DFT results

crystal; space group; system; observed; method; remark; result
hafnium orthosilicate; #26; -; -; HSE06@PBE; -; computed direct gap E_g,dir 6.417 eV
TiNb₂N₃; #12; biaxially strained by +1% in the (001) plane; -; GGA-PBEsol; -; volume per atom 10.2 A^3/atom
AuPO2; R-3m; -; -; MACE-MPA-0 (machine-learned potential); -; "Hill-averaged shear modulus G_H 25.74 GPa; polycrystalline Young's modulus (Hill) 70.81 GPa; elastic constant C11 108.2 GPa; elastic constant C12 63.14 GPa; elastic constant C13 87.75 GPa; elastic constant C33 241.7 GPa"
Mo3ReS8; P-6m2; -; -; GFN1-xTB (tight binding); doubtful: it relaxed to a cell whose proportions differ from the given one's by over 8%; volume per atom 17.8 A^3/atom
ZrTa₂C₃; #15; -; -; DFT-LDA; -; volume per atom 11.3 A^3/atom
Fe2TaNbO8; Imm2; -; -; PET-OMat-S (machine-learned potential); not the ground state; volume per atom 11.6 A^3/atom
TiNbCo₆; #123; uniaxial ε_[001] = +2%, ε_⊥ = 0; -; GGA-PBEsol; -; computed E_g 0.00 eV
Hf₂Zr₂Se₃S₅; -; two-dimensional crystal, biaxially strained in plane by +3%; -; HSE06 hybrid DFT; -; electron affinity 4.89 eV
cesium strontium bromide; #1; -; -; PBE+D3(BJ); -; CBM effective mass 0.37 m0
SnSiO₄; #164; -; -; GGA-PBEsol; without LO-TO splitting; ω_max(Γ) 1118 1/cm
MnFeCoAl; #216; -; saturation moment per atom 0.775 μB (5 K, SQUID magnetometry); revPBE; -; net spin moment 0.75 μ_B/atom
fluorite calcium fluoride; -; -; volume 13.50 Å³/atom (100 K, diffraction); PET-OMAD-S (machine-learned potential); -; volume per atom 13.3 A^3/atom
Pt₁₀Tl₂AsP; #47; -; -; GGA-PBEsol; -; computed E_g 0.00 eV
NbSeTe; P63mc; -; -; r²SCAN+rVV10; -; electronic DOS in a window of about ±0.2 eV centered on the Fermi energy 0.981 states/eV per atom
Zn₄S₂SeTe; #156; ordering with P3m1 symmetry, 30% of pairs unlike; -; GLLB-SC; -; computed E_g 0.90 eV
bismuth trioxide; #227; -; Bi2O3 (P-421c): volume 16.88 Å³/atom (diffraction); rev-vdW-DF2; -; volume per atom 17.8 A^3/atom
B1 zirconium monocarbide; -; -; volume 12.98 Å³/atom (298 K, diffraction); GGA-PBEsol; -; volume per atom 12.7 A^3/atom
BiTeCl; P63mc; +1.6% biaxial strain in the (0001) plane, other dimensions held; -; PBE+D3(BJ); -; "mean distance to the closest neighbouring atom 3.003 Å; distance from bismuth to the closest atom in its first coordination shell 2.987 Å; distance from bismuth to the furthest atom in its first coordination sphere 3.036 Å"
GaIn₃N₄; #6; -; -; GGA-PBEsol; -; "density ρ 6.781 g/cm³; mean distance to the closest neighbouring atom 2.049 Å; lattice constant a 5.588 Å; lattice constant b 3.440 Å; unit cell dimension c 5.991 Å; angle between the a and c axes of the conventional cell 90.10 °"
Sn₃Ge₇; #160; -; -; PET-OMat-S (machine-learned potential); -; "Hill-averaged shear modulus G_H 26.95 GPa; polycrystalline Young's modulus (Hill) 67.82 GPa; elastic constant C11 83.42 GPa; elastic constant C12 27.28 GPa; elastic constant C13 26.01 GPa; elastic constant C33 95.97 GPa"
cementite-type tricobalt carbide; -; uniaxial strain ε = -1.2% along [100]; -; MACE-MPA-0 (machine-learned potential); -; "ΔE vs. the undeformed cell 1.090 meV per atom; applied uniaxial stress (σ > 0 for tension) -3.305 GPa"
InBPAs; Pmm2; -; -; GGA-PBEsol; -; "density ρ 5.133 g/cm³; mean distance to the closest neighbouring atom 2.197 Å"
Cu₂PdH₂; #139; -; -; GGA-PBEsol; -; ρλ product along [001] 17.37 10⁻¹⁶ Ω m²
W3TaSe5Te3; Pm; -; -; PBE+D3(BJ); -; volume per atom 21.7 A^3/atom
BiAlO3; R3m; +1% biaxial strain in the (0001) plane; -; revPBE; -; harmonic average of the effective mass of holes over crystal directions 1.405 m0
CsRbPb₂I₆; #123; -; -; PBE+D3(BJ); doubtful: it includes the strain energy of another functional's geometry; ΔH_f -1.34 eV per atom
Pb₄SSeTe₂; #10; -; -; PET-OMat-S (machine-learned potential); -; volume per atom 31.9 A^3/atom
GaAl₆PAs₆; #44; shear strain of +4.5% between the [010] and [100] directions; -; GGA-PBE; -; CBM effective mass 0.37 m0
TaNbN₂; #187; -; -; GGA-PBEsol; -; electronic DOS in a window of about ±0.2 eV centered on the Fermi energy 0.077 states/eV per atom
IrCu₂Al₆; #10; under 8 GPa pressure; -; GGA-PBEsol; -; volume per atom 15.3 A^3/atom
Pt₃Zn₃SnSb; #25; biaxially strained by -0.75% in the (100) plane; -; GGA-PBE; -; "lattice constant a 4.933 Å; lattice constant b 6.098 Å; unit cell dimension c 4.619 Å; density ρ 12.21 g/cm³; mean distance to the closest neighbouring atom 2.669 Å; distance from antimony to the closest atom in its first coordination shell 2.729 Å"
beryllium chloride; #72; cell parameters taken from BeBr₂; -; PBE+D3(BJ); doubtful; CBM effective mass 0.48 m0